Zn2(PO4)(OH) (P-1): calculated and measured properties

Volume
- experiment: 10.82 Å³/atom (diffraction)
- calculated, r2SCAN meta-GGA: 10.8 Å³/atom
- calculated, DFT (PBE): 10.99 Å³/atom
- calculated, SevenNet-0 (machine-learned potential): 11.32 Å³/atom
- calculated, MACE-MPA-0 (machine-learned potential): 11.39 Å³/atom
- calculated, r²SCAN+rVV10: 10.6 Å³/atom
- calculated, DFT-LDA: 10.28 Å³/atom
- calculated, DFT (PBEsol): 10.76 Å³/atom
- calculated, r²SCAN+D4: 10.63 Å³/atom

Density
- experiment: 4.12 g/cm³ (tarbuttite, single crystal)
- experiment: 4.15 g/cm³ (tarbuttite)
- experiment: 4.14 g/cm³ (tarbuttite)
- calculated, r²SCAN+D4: 4.21 g/cm³
- calculated, r²SCAN+rVV10: 4.22 g/cm³
- calculated, DFT (PBE): 3.94 g/cm³
- calculated, DFT (PBEsol): 4.156 g/cm³
- calculated, r2SCAN meta-GGA: 4.15 g/cm³

Highest zone-center phonon (calculated without LO-TO splitting)
- experiment: 3446 cm⁻¹ (Raman spectroscopy)
- calculated, r2SCAN meta-GGA: 3634 cm⁻¹